At the SevenNet-l3i5 (machine-learned potential) level, Al2 Ga1 In1 Se6 (R3, No. 146) shows a cell volume per atom of 22.9 Å³/atom.

According to PBE+D3(BJ), S3 Sn1 Te1 W1 (P-6m2, No. 187) has a cell volume per atom of 21.1 Å³/atom.

According to SevenNet-l3i5 (machine-learned potential), Bi1 Cd1 Ge1 P1 (R3m, No. 160) has a cell volume per atom of 26.3 Å³/atom.

At the CHGNet 0.3.0 (machine-learned potential) level, Ti3Sb (Pm-3n) shows a cell volume per atom of 17.9 Å³/atom. Experiment gives it a volume of 17.76 Å³/atom (diffraction).

According to MACE-MPA-0 (machine-learned potential), Hf1 O6 Sr2 Zr1 (I4/m, No. 87) (+1.6% biaxial strain parallel to (001)) has a cell volume per atom of 14.5 Å³/atom.

At the DFT (PBE) level, B2 S2 Te1 (I4₁md, No. 109) shows a cell volume per atom of 17.1 Å³/atom.

According to r2SCAN meta-GGA, wurtzite Si₀.₅Ge₀.₅ (+1.2% [11-20] uniaxial strain) has a cell volume per atom of 21.6 Å³/atom.

According to MACE-MPA-0 (machine-learned potential), ordered Cd₀.₅Hg₀.₅S (R3m, No. 160) has a cell volume per atom of 26.7 Å³/atom.

At the CHGNet 0.3.0 (machine-learned potential) level, O4 Ti1 W1 (P-42₁m, No. 113) (remark: doubtful: it relaxed to a cell whose proportions differ from the given one's by over 8%) shows a cell volume per atom of 11.5 Å³/atom.

According to rVV10, Pb4 S2 Se1 Te1 (Pm, No. 6) has a cell volume per atom of 30.7 Å³/atom.

At the SevenNet-0+D3(BJ) (machine-learned potential) level, ordered Sn₀.₂₅Si₀.₇₅O₂ (P2/m, No. 10) (ordered variant in Pm) shows a cell volume per atom of 9.0 Å³/atom.

According to DFT-LDA, Re1 S2 Se2 W1 (P-6m2, No. 187) (at a pressure of 2 GPa) has a cell volume per atom of 17.8 Å³/atom.

At the DFT (PBEsol) level, ordered TiSi₀.₅Ge₀.₅ (C2/m, No. 12) (-3.6% biaxial strain parallel to (001)) shows a cell volume per atom of 14.5 Å³/atom.

According to PET-OMat-S (machine-learned potential), Ga4N3P (P3m1) has a cell volume per atom of 13.7 Å³/atom.

At the DFT (PBEsol) level, Cd1 Ir1 Li2 (F-43m, No. 216) shows a cell volume per atom of 15.1 Å³/atom.

At the BLYP level, Nb1 O4 Si1 (P2, No. 3) shows a cell volume per atom of 18.6 Å³/atom.